Calculated properties

Within rVV10, substitutional Ti on the Zr site (Ti_Zr) (site 1 of 2) in HfZr₂S₂Se₂Te₂ in C2 (1 in 6) is found to have a density of states within about 0.4 eV of the Fermi energy of 0.229 states/eV per atom.
Within revPBE+D3(BJ), CaZn₂As₂ in P3̄m1 is found to have a V/N of 20 Å3/atom. In the lab, it shows a volume of 21.03 Å³/atom (diffraction).
Within GGA-PBE, ScRu₃C in Pm3̄m is found to have a unit-cell edge length a of 4.076 Å. Experiment gives ScRu3C (Pm-3m) a = 4.031 Å (filled Cu3Au type, slightly carbon-deficient ScRu3C1-x, in equilibrium with Ru and C).
Within GGA-PBE, substitutional N on the O site (N_O) (next to 1 Ir and 2 Ti) in TiIrO₄ in Cmmm (1 in 16) is found to have a density of states within about 0.4 eV of the Fermi energy of 0.406 states/eV per atom.
Within GGA-PBEsol, Sc₂TiSiO₇ in Cm (remark: doubtful) is found to have a conduction-band effective mass of 3.05 mₑ.
Within PBE+D3, an atomically thin sheet of InGaSSe in R3m (2 layers) is found to have a cleavage energy Ecl of 0.3 J/m².
A (110) slab of ZrTaC₂ in P4/mmm (6.9 Å film) was studied in DFT-LDA, where its vacuum work function equals 3.7 eV.
Within PBE0, the (010) surface of Zn2SiO4 in Pbam (4.7 Å film) is found to have a calculated direct band gap of 4.071 eV. As measured, bulk Zn2SiO4 (willemite, R-3) has a band gap of 5.4 eV.